Calculated properties

Compound, Space group, Case, observed, Functional, Result
Zn2SSe, I41/amd, at 2 GPa, -, HSE06 hybrid DFT, lowest optical-branch frequency at the BZ center (negative for an imaginary mode) -46.12 cm⁻¹
CaMgAgGa, F-43m, -, -, PBEsol+SOC, density of states within about 0.2 eV of the Fermi energy 0.480 states/eV per atom; average band velocity magnitude at E_F 7.341 10⁵ m/s
ZnO, F-43m, -, "ZnO (P63mc): volume 11.90 Å³/atom (298 K, diffraction)", r2SCAN meta-GGA, volume 11.9 Å³ per atom
Na₂K₂OSe, P4mm, -, -, DFT (PBEsol), volume 22.2 Å³ per atom